Simulation summary

hexagonal GaN, sheared by +6.75% between the [11-20] and [1-100] axes by HISS -> theoretical min. direct gap 3.820 eV; vs experiment: unstrained GaN (wurtzite, P63mc): band gap 3.4 eV (optical)
Sr2AsCl (R-3m) by r2SCAN -> average ε∞ 5.024, long-wavelength refractive index n∞ averaged over polarisation directions 2.241
Al2Cd2Se5 (P-3m1) by DD-r²SCANH -> theoretical bandgap 1.9 eV
ordered In0.5Al0.5N (Pmn2_1) by r2SCAN -> first-shell N bond distance (max.) 2.176 Å
Ga4Mn (Im-3m), (001)-plane biaxial strain: +1% by HISS -> electronic DOS in a window of about ±0.4 eV centered on the Fermi energy 0.268 states/eV per atom, maximum atom-resolved spin moment 3.406 Bohr magnetons, total energy per atom referenced to zero strain 1.006 meV atom⁻¹, average in-plane stress (tensile positive) 1.060 GPa; vs experiment: Ga4Mn (Im-3m): ordered moment 0.8 μB (for Mn, at 1.5 K, by neutron powder diffraction, on a polycrystal)
Al7Pt (P2/m) by MACE-MPA-0 (machine-learned potential) -> E_form -0.2 eV atom⁻¹
TiBaO3 (Amm2), sheared by +4.5% between the [010] and [001] axes by r2SCAN -> total energy per atom referenced to zero strain 1.652 meV atom⁻¹, τ 0.619 GPa
CoHfP (P-62m) by SOGGA -> electronic DOS in a window of about ±0.2 eV centered on the Fermi energy 0.575 states/eV per atom
orthorhombic SiS2, -1.5% axial strain in the [100] direction by HSE06+D3 -> V/N 26 Å^3/atom; vs experiment: unstrained SiS2 (Ibam): volume 24.65 Å³/atom (diffraction)
OsRb2O2F4 (C2/m) by SevenNet-l3i5 (machine-learned potential) -> bulk modulus B0 21 GPa
RuTi (Pnma) by r²SCAN+rVV10 -> E_form -0.5 eV atom⁻¹; vs experiment: RuTi (Pm-3m): formation enthalpy -154 kJ/mol (calorimetry)
NbGaO4 (C2/m) by HSE06 -> theoretical bandgap 5.1 eV